crystal & space group & case & theory & result & experimental value \\
\hline
Hf7Ti(CN2)16 & C2 & - & r2SCANh & calculated band-gap energy 2.9 eV & - \\
Cu2HgSnSe3S & Cm & Mg_i center & the study of a defect (r2SCAN, against HSE06's band edges) & E_form (mid-gap Fermi level, growth conditions favoring the defect) 1.52 eV; interstitial E_f at EF = Eg/2 (elemental chemical potential) -1.13 eV & - \\
B20 cobalt monogermanide & P213 & - & HSE06 & calculated band-gap energy 0.0 eV & band gap 0 eV (metallic, no gap) \\
Zr-Fe-Al compound Zr6FeAl2 & P-62m & (10-10) surface, no spin & PBEsol & vacuum work function 4.0 eV & - \\
Zn3In2Se6 & Cm & - & r2SCAN+rVV10 & cell volume per atom 25 Å³/atom & - \\
lithium ditungstate (Li2W2O7) & P-1 & (010) surface & r²SCAN & E_surf 0.4 J m-2 & - \\
Pu-In compound PuIn7 & Fm-3m & - & r²SCAN & crystal density 8.41 g/cm^3; cohesive energy 2.69 eV/atom; electronic DOS g(EF) 0.55 per eV per atom & - \\
Ta2Ni3S8 & Pbam & - & r2SCAN+rVV10 & E_form -0.9 eV/atom & - \\
Sc2Ti2O7 (scandium titanium oxide) & C2/m & - & HSEsol & calculated band-gap energy 5.5 eV & - \\
NiMo2S4 (nickel molybdenum sulfide) & P-3m1 & (0001) surface, no spin & r2SCAN+rVV10 & E_surf 0.2 J m-2 & - \\
KCd2Ge2 (potassium cadmium germanide) & I4/mmm & - & r²SCAN & cell volume per atom 24 Å³/atom & - \\
Bi2Al4O9 (bismuth aluminum oxide) & Pbam & - & r²SCAN & STH level depth 1.74 eV; STH binding energy 0.549 eV & - \\